Ga5N2PAs2 (space group R3m, #160)
functional: HSE06
electronic density of states near the Fermi level (within about 0.2 eV): 0.045 states/eV per atom

TaHf3O (space group Pm-3m, #221)
functional: PBEsol
electronic density of states near the Fermi level (within about 0.2 eV): 0.528 states/eV per atom
modulus of rigidity (Hill average): 87.53 GPa
VRH Young's modulus: 224.5 GPa
C11: 258.9 GPa
C12: 128.8 GPa
C44: 106.8 GPa

GaZnAu2Mg (space group P3m1, #156)
functional: PET-MAD-S 1.6 (machine-learned potential)
frequency of the lowest Γ-point optical mode (negative values denote imaginary frequencies): 56.27 cm-1

zinc-blende AlAs (space group F-43m), -0.75% biaxial strain in the (110) plane
functional: PET-OMat-S (machine-learned potential)
elastic strain energy: 1.145 meV per atom
⟨σ_∥⟩ (tension positive): -1.064 GPa

brookite (TiO2), -1.6% uniaxial strain along [001]
functional: r2SCAN+D3(BJ)-ATM
average volume per atom: 10.6 Å3/atom
measured: unstrained TiO2 (Pbca): volume = 10.72 Å³/atom (diffraction)

In2Al3Sb5 (space group I-4m2)
functional: PET-OMAD-S (machine-learned potential)
formation energy: -0.09 eV/atom

Zn3CaTe4 (space group Pm, #6)
functional: PBEsol
remark: doubtful
mean electronic dielectric constant ε_∞: 7.861
static refractive index n(0) averaged over directions: 2.804

NaIn3P2Te2 (space group P-4m2), -3% biaxial strain in the (001) plane
functional: HISS
calculated minimum direct band gap: 1.628 eV
elastic strain energy: 12.96 meV per atom
⟨σ_∥⟩ (tension positive): -2.329 GPa

Cu4NiCo (space group P4/mmm, #123)
functional: r2SCAN+rVV10
electronic density of states near the Fermi level (within about 0.2 eV): 0.554 states/eV per atom
spin polarization near the Fermi level: -20.57 %
largest local spin magnetic moment μ_spin: 1.912 μ_B

Ni2CuAg5 (space group P2/m)
functional: r2SCAN
net spin moment: 0.12 Bohr magnetons per atom

RuMgAs (space group P-62m, #189)
functional: MACE-MPA-0 (machine-learned potential)
C44: 38.00 GPa
ν_VRH: 0.343
polycrystalline P-wave velocity: 5.289 km s⁻¹
v_t (polycrystal): 2.587 km s⁻¹
Debye temperature Θ_D from the average sound velocity: 344.1 K

La2PdSi3 (space group Pmm2), +3% biaxial strain in the (001) plane
functional: PBEsol
average volume per atom: 22.1 Å3/atom